Simulation summary

1. hexagonal ZrMoP (space group P-62m): HSE06 calculated band gap E<sub>g</sub> 0.00 eV
2. monoclinic Pb<sub>7</sub>S<sub>2</sub>Se<sub>2</sub>Te<sub>3</sub> (space group C2/m): r²SCAN0 calculated band gap E<sub>g</sub> 1.59 eV
3. monoclinic Rb<sub>2</sub>Li<sub>2</sub>PbO<sub>4</sub> (space group C2/m): HSE06 calculated band gap E<sub>g</sub> 3.02 eV
4. hexagonal Al<sub>2</sub>O<sub>3</sub> (alumina) (space group P6<sub>3</sub>/mmc): DD-r²SCANH calculated band gap E<sub>g</sub> 8.02 eV [experiment: Al2O3 (R-3c): band gap = 8.8 eV]
5. tetragonal La<sub>3</sub>Ga<sub>2</sub> (space group I4/mmm), under biaxial strain of +3% in the (001) plane, other dimensions fixed: r²SCAN calculated band gap E<sub>g</sub> 0.00 eV
6. tetragonal Zr<sub>4</sub>HfGa (space group P4/mmm): r²SCAN+rVV10+SOC calculated band gap E<sub>g</sub> 0.00 eV
7. tetragonal ZrPdAg (space group I4mm): HSE06 calculated band gap E<sub>g</sub> 0.00 eV
8. In2Al3Sb5 (space group I-4m2): HSE06 calculated band gap E<sub>g</sub> 1.36 eV
9. WCo2 (space group Fd-3m), on the lattice of TaCo2: PBEsol+SOC calculated band gap E<sub>g</sub> 0.00 eV
10. tetragonal Fr<sub>2</sub>KBiH<sub>2</sub>F<sub>4</sub> (space group I4/mmm): r²SCANh calculated band gap E<sub>g</sub> 3.23 eV
11. tetragonal Ag<sub>2</sub>WS<sub>4</sub> (silver tungsten sulfide) (space group I-42m), [100] axis strained uniaxially by +3%: HSE06 calculated band gap E<sub>g</sub> 1.97 eV
12. HgZn3S4 (space group P-43m): MS2 calculated band gap E<sub>g</sub> 1.60 eV
13. α-zinc pyrovanadate, shear strain of +1.5% between the [010] and [100] directions: r²SCAN+D3(BJ) calculated band gap E<sub>g</sub> 2.80 eV
14. monoclinic Hf<sub>2</sub>S<sub>3</sub>Se (space group Pm): r²SCAN+D3(BJ) calculated band gap E<sub>g</sub> 1.14 eV
15. HfTi4MoN6 (space group P4/mmm): AM05 calculated band gap E<sub>g</sub> 0.00 eV
16. Mg6Zn2N (space group Fm-3m): rev-vdW-DF2 calculated band gap E<sub>g</sub> 0.00 eV
17. trigonal Hg<sub>2</sub>Mg<sub>4</sub>SeTe<sub>5</sub> (space group P3m1), [11-20] axis strained uniaxially by -1.6%: WC calculated band gap E<sub>g</sub> 0.15 eV
18. rhombohedral KNaSr<sub>2</sub>Br<sub>6</sub> (space group R3): HSE06 calculated band gap E<sub>g</sub> 5.67 eV
19. tetragonal In<sub>2</sub>PdNi (space group P4/mmm), shear strain of +4.5% between the [001] and [100] directions: HSE06 calculated band gap E<sub>g</sub> 0.00 eV
20. orthorhombic MnFe<sub>2</sub>In<sub>3</sub> (space group Cmmm): HSE06 calculated band gap E<sub>g</sub> 0.00 eV
21. orthorhombic Ca<sub>3</sub>ZnO<sub>4</sub> (space group Cmmm): HISS calculated band gap E<sub>g</sub> 5.62 eV
22. orthorhombic Mg<sub>3</sub>Y<sub>6</sub>Cu<sub>2</sub>Ni (space group Cmmm), biaxially strained by -1% in the (010) plane: HSE06 calculated band gap E<sub>g</sub> 0.00 eV
23. CaPbSe2 (space group Cmmm): LDA calculated band gap E<sub>g</sub> 0.61 eV
24. AuInTe2 (space group P1), +1.6% biaxial strain in the (001) plane, other dimensions held: HSE06 calculated band gap E<sub>g</sub> 1.58 eV
25. GeSi7 (space group P-43m): HSE06 calculated band gap E<sub>g</sub> 0.99 eV
26. rhombohedral MgY<sub>2</sub>GeO<sub>6</sub> (space group R-3): evGW@r²SCAN calculated band gap E<sub>g</sub> 7.86 eV
27. rhombohedral TlGaPAs (space group R3m), with the lattice vectors of InGaPAs: WC calculated band gap E<sub>g</sub> 0.00 eV
28. tetragonal KGaTe<sub>2</sub> (space group I4/mcm): r²SCAN calculated band gap E<sub>g</sub> 1.02 eV
29. trigonal BaGe<sub>2</sub> (barium digermanide) (space group P-3m1): HSE06 calculated band gap E<sub>g</sub> 0.00 eV [experiment: BaGe2 (orthorhombic, Pnma): band gap = 1.0 eV]
30. rhombohedral Mg<sub>3</sub>ZnSe<sub>2</sub>Te<sub>2</sub> (space group R3m): rSCAN calculated band gap E<sub>g</sub> 1.85 eV
31. Cs2SrMg2S4 (space group C2/m): HSE06 calculated band gap E<sub>g</sub> 3.74 eV
32. orthorhombic K<sub>2</sub>TlPO<sub>4</sub> (space group Imm2): GW (G0W0@r²SCAN) calculated band gap E<sub>g</sub> 5.86 eV